Crystal & Symmetry & experimental value & Theory & Bulk modulus B0 [GPa] \\
\hline
Mn6AuGaC2 & #123 & - & SevenNet-l3i5 (machine-learned potential) & 172 \\
Pb3SnO & #221 & - & WC & 63 \\
ordered In0.8Ga0.2P0.6Sb0.4 & #160 & - & PET-MAD-S 1.6 (machine-learned potential) & 54 \\
Sb2Te3 & Pnma & Sb2Te3 (R-3m): bulk modulus = 30.2 GPa (powder, high-pressure X-ray diffraction) & PBE+D3(BJ) & 28 \\
GeSSe & P3m1 & - & PBE+D3(BJ) & 40 \\
Li2BiSbS6 & R-3 & - & PET-OMat-S (machine-learned potential) & 22 \\
Cu3Cl2Br & I4/mmm & - & GFN1-xTB (tight binding) & 78 \\
rock-salt thallium(I) bromide & - & TlBr (CsCl type, Pm-3m): bulk modulus = 21.3 GPa (300 K, isothermal, converted from adiabatic value) & PBE+SOC & 16 \\
PtAgCu2 & #166 & - & EAM (force field) & 125 \\
Mg5ZnSe6 & #123 & - & PBE+U+D3(BJ) & 69 \\
B3PAsSb & #156 & - & LDA & 138 \\
ordered TaWGe1.5Si2.5 & #6 & - & PET-OMAD-S (machine-learned potential) & 185 \\
La3Sc2N5 & C2/m & - & MACE-MPA-0+D3(BJ) (machine-learned potential) & 131 \\
LuSi2TaO8 & I-4m2 & - & LDA & 239 \\
Li2BiNbO6 & #148 & - & PET-OMat-S (machine-learned potential) & 120 \\
Pd3Nb2S8 & Pbam & - & PET-OMat-S+D3(BJ) (machine-learned potential) & 38 \\
ordered Sn0.8125Si0.1875 & #156 & - & GFN1-xTB (tight binding) & 63 \\
ZrWC & #156 & - & PET-OMAD-S (machine-learned potential) & 212 \\
Fe2NF & #166 & - & MACE-MPA-0 (machine-learned potential) & 134 \\
MoCrSb4 & P2/m & - & PET-OMat-S (machine-learned potential) & 53 \\
ZrNb2H4 & I41/a & - & MACE-MPA-0 (machine-learned potential) & 179 \\
Al3P2As & #119 & - & GFN1-xTB (tight binding) & 69 \\
NbAlC2 & P4/mmm & - & PBEsol & 259 \\
Ga3P2Sb & #156 & - & PET-OMAD-S+D3(BJ) (machine-learned potential) & 71 \\
Pb2TiSnO6 & #225 & - & PBEsol & 172 \\
Ru4CSi3 & R3 & - & PET-OMAD-S (machine-learned potential) & 219 \\
alpha-copper gallium oxide & - & bulk modulus = 202 GPa (delafossite, powder) & PBEsol & 168 \\
Zr6C5N & #164 & - & SevenNet-0 (machine-learned potential) & 236 \\
Y2AlN3 & Immm & - & PBEsol & 180 \\
TaMoN2 & #156 & - & SevenNet-l3i5 (machine-learned potential) & 302 \\
Pd3Ni3Si2 & #47 & - & SevenNet-l3i5 (machine-learned potential) & 190 \\
YCoCu & Imma & - & MACE-MPA-0 (machine-learned potential) & 101 \\